Simulation summary

When a two-dimensional structure of cupric oxide is calculated with PBE, the work function is 4.98 eV.
We ran PET-OMat-S (machine-learned potential) on AuCu3-type YSn3 in Pm-3m, No. 221 and found that its longitudinal acoustic velocity (polycrystalline average) is 3.306 km/s, its S-wave velocity of the polycrystalline material is 1.493 km/s and its ΘD (elastic) is 168.4 K. Experiment gives it a Debye temperature of 210 K (calorimetric).
When spinel AlV2O4 in Fd-3m, No. 227 (starting from the Fd-3m phase) is calculated with r2SCAN, the atomic volume is 10.2 Å³ per atom. When it is measured, the volume is 9.82 Å³/atom (diffraction).
When Sr3Nb2O8 in R-3m is calculated with PBEsol (remark: without LO-TO splitting), the highest-frequency Γ mode without LO–TO splitting is 871 cm-1.
We ran SevenNet-0 (machine-learned potential) on C1 In1 N1 Ti1 in P4/mmm, No. 123 (remark: doubtful: it relaxed to a cell whose proportions differ from the given one's by over 8%) and found that its VRH shear modulus G is 92.36 GPa, its E_VRH is 241.8 GPa, its elastic tensor component C11 is 311.6 GPa, its elastic tensor component C12 is 127.6 GPa, its elastic tensor component C13 is 150.3 GPa and its elastic tensor component C33 is 452.5 GPa.
When Ag1 Na1 Se1 in P4/nmm, No. 129 is calculated with HSE06, the calculated band gap is 0.98 eV.
We ran LDA on chromium(III) sulfide in R-3, No. 148 and found that its unit cell dimension a is 5.673 Å, its cell parameter along the c axis is 15.96 Å, its calculated density is 4.484 g cm⁻³, its avg. NN distance rNN is 2.304 Å, its distance from chromium to the closest atom in its first coordination shell is 2.302 Å and its longest Cr–neighbour distance in the first coordination sphere is 2.341 Å. When Cr2S3 (R-3) is measured, a = 5.939, c = 16.65 Å (rhombohedral) and the density is 3.92 g/cm³ (rhombohedral, theoretical density).
When Ge1 Ni1 Ru1 Si1 in Pm, No. 6 is calculated with MS2 (remark: doubtful: it includes the strain energy of another functional's geometry), the formation enthalpy is -0.40 eV per atom.
We ran PBE on indium oxide in Pbcn, No. 60 and found that its atomic volume is 12.9 Å³ per atom. In experiments on In2O3 (R-3c), the volume is 12.61 Å³/atom (diffraction).
We ran PBEsol on O12 Pb3 Ti3 W1 in R3, No. 146 and found that its formation enthalpy is -2.26 eV per atom.
When Br4 C1 Ca4 in I4/mmm, No. 139 is calculated with PBE (remark: doubtful: the gap is so narrow that the bands may be inverted), the hole conductivity effective mass (directional harmonic mean) is 0.520 m_0.
We ran PET-MAD-S 1.6 (machine-learned potential) on ordered In0.75Ga0.25P in Cm, No. 8 ((100) in-plane biaxial strain of -0.5%) and found that its atomic volume is 24.1 Å³ per atom.